DFT results

Calculations on TaNbSi2C4 (P3m1) with HISS+SOC (remark: doubtful: the average over energy may be far from the value at the Fermi level itself, and can even change the other way) yield a density of electronic states g(E) within roughly 0.2 eV on either side of the Fermi level of 0.201 states/eV per atom.
Calculations on Cd2Sc3InO8 (No. 166) (biaxially strained by -2.4% in the (0001) plane) with r2SCAN yield a length of lattice vector a of 6.239 angstrom, a cell length c of 16.03 angstrom, a density ρ of 5.553 g/cm^3, an average nearest-neighbour interatomic distance of 2.117 angstrom, a smallest first-neighbour distance of oxygen of 2.097 angstrom and a longest center-to-vertex distance in the O coordination polyhedron of 2.182 angstrom.
Calculations on WSTe (P-3m1) (+2.4% biaxial strain in the (0001) plane, other dimensions held) with r2SCAN+D3(BJ) yield an elastic strain energy of 16.36 meV per atom and a mean in-plane normal stress in the tension-positive convention of 4.933 GPa.
With PBEsol, we obtain for Sc2ZnSi2 (P4/mbm) a formation energy of -0.7 eV/atom.
With PBEsol, we obtain for ZnSnSeO6 (No. 149) (remark: doubtful) a hole effective mass m_h* harmonically averaged over directions of 3.527 mₑ.
With r2SCAN, we obtain for Ag2HgGeTe2S2 (No. 5) (remark: doubtful: the gap is so narrow that the bands may be inverted) a conduction-band effective mass of 0.07 mₑ.
Calculations on MgCd3S2Se2 (R3m) with HSE06 yield a calculated E_gap of 0.9 eV.
With LDA, we obtain for PdNiAgIn2 (No. 156) a density of electronic states g(E) within roughly 0.2 eV on either side of the Fermi level of 0.513 states/eV per atom.
With N12, we obtain for MgZn5Se6 (P3m1) a ⟨ε_∞⟩ of 6.393, a long-wavelength index of refraction (isotropic average) of 2.528 and a birefringence Δn (n_e − n_o) of -0.010.
With PBEsol, we obtain for TiHfC2 (R-3m) a lowest optical-branch frequency at the BZ center (negative for an imaginary mode) of 205.5 cm^-1, a phonon resistivity ρ_ph perpendicular to c at T = 300 K of 14.82 μΩ cm, a phonon contribution to the c-axis resistivity at 300 K of 13.07 μΩ cm, an electron-phonon coupling constant λ of 0.207 and an electron MFP at 300 K of 20.11 nm.
With HSE06, we obtain for MgTiO3 (No. 63) a volume per atom of 10 Å³/atom. When MgTiO3 (R-3) is measured, the volume is 10.25 Å³/atom (diffraction).
Calculations on SrMgCu2Si2 (No. 164) with r2SCAN+rVV10 yield a calculated E_gap of 0.0 eV.
Calculations on InAl3PSb3 (No. 160) (-1% strain applied along the [11-20] axis) with HSE06 yield a volume per atom of 28 Å³/atom.
With PET-OMat-S (machine-learned potential), we obtain for AlTe (No. 225) (remark: doubtful: it includes the strain energy of another functional's geometry) an energy per atom referenced to the R3m structure of 166.1 meV per atom.
Calculations on CaPt5Bi6 (No. 155) with PET-OMat-S (machine-learned potential) yield a volume per atom of 25 Å³/atom.
Calculations on V3Ir5 (No. 38) with HSE06 yield a volume per atom of 14 Å³/atom.
With WC, we obtain for NiTe2 (No. 58) (remark: doubtful: it includes the strain energy of another functional's geometry) a formation energy of -0.2 eV/atom. In experiments on NiTe2 (P-3m1), the formation enthalpy is -21 kcal/mol, or -0.304 eV/atom (298 K).
With TPSS, we obtain for SrRh2As2 (I4/mmm) a volume per atom of 20 Å³/atom.
Calculations on rock salt NbC (No. 225) with BEEF-vdW yield a volume per atom of 11 Å³/atom. In the lab, it shows a volume of 11.16 Å³/atom (diffraction).
Calculations on Bi2O2Se (No. 139) (under +2.4% shear between [100] and [001]) with optB88-vdW yield an elastic strain energy of 0.731 meV per atom and a τ of 0.530 GPa.
With LDA, we obtain for Mg2Hg2SSeTe2 (Cmm2) a calculated smallest direct gap of 0.443 eV.
Calculations on HfGe (No. 63) with r2SCAN+SOC (remark: doubtful) yield an average electron speed at the Fermi level of 3.991 10⁵ m/s.
With PBEsol+D3, we obtain for CsSnH2Br (No. 8) a hole effective mass m_h* harmonically averaged over directions of 0.624 mₑ.
Calculations on Sn3As4 (No. 215) with PBEsol yield a formation energy of 0.0 eV/atom.